TiAl2 (I41/amd), Hf substituting for Ti, 1 in 8 | PBEsol | energy of substitution 0.10 eV
NaC (#142), (110)-oriented surface, 4.8 Å thick layer | PBE | E_surf 0.38 J m⁻²
Ga2Al5As5Sb2 (#8), Sn-for-Al substitution (site 1 of 5), 1/15 substitution | PBEsol (remark: doubtful) | energy of substitution 1.30 eV
InI (#63), two-dimensional crystal, 2 monolayers | PBEsol | E_vac − E_CBM 3.16 eV
Nb3B2 (P4/mbm) | PBE | enthalpy of formation -0.66 eV per atom
CaMgSi (#62) | PBEsol | cell length a 7.386 Å | b lattice parameter 4.397 Å | unit-cell parameter c 8.233 Å | density ρ 2.297 g/cc | mean nearest-neighbour distance 2.836 Å | minimum atomic pair distance r_min 2.722 Å; vs expt.: a = 7.441, b = 4.41, c = 8.292 Å (100 K, diffraction, on the paper's own axes)
InGaO3 (#8), F-for-O substitution (next to 2 Ga), 1/18 substitution | SevenNet-0 (machine-learned potential) | energy of substitution -0.35 eV
In2Ga5P7 (Imm2), Pb substituting for In, 1 in 4 | PBEsol | energy of substitution 1.58 eV
InGa2Al3As3P3 (P1) | GFN1-xTB (tight binding) | volume per atom 22.7 A^3/atom
orthorhombic FeSe2, (100)-oriented surface, 11.8 Å thick layer | PBEsol | E_vac − E_F 5.04 eV
Ga2SeS (P-6m2), neutral Ga vacancy (next to 1 Ga and 3 S), 32-atom cell | PBEsol+D3(BJ) (remark: doubtful) | total magnetization of the cell 0.125 μB | maximum local spin moment 0.019 μB
VWMoSi6 (Fmm2), neutral W-on-Si antisite (next to 3 Mo, 5 Si, 1 V and 1 W), 27-atom cell | PBE | avg. 1NN radial relaxation around the defect (+ outward, − inward) 0.025 Å | maximum displacement of a host atom from its unrelaxed position 0.189 Å
LiCuPO4 (#2) | mBJ | maximum local spin moment 0.835 μB
rock-salt SrTe, (110)-oriented surface, 4.7 Å thick layer | PW91 | IP 4.66 eV
CaMg (#166) | PBE | cell length a 3.704 Å | unit-cell parameter c 16.62 Å | density ρ 1.625 g/cc | mean nearest-neighbour distance 3.499 Å | minimum atomic pair distance r_min 3.499 Å
PbPTe3, two-dimensional crystal | r2SCAN | E_vac − E_CBM 4.04 eV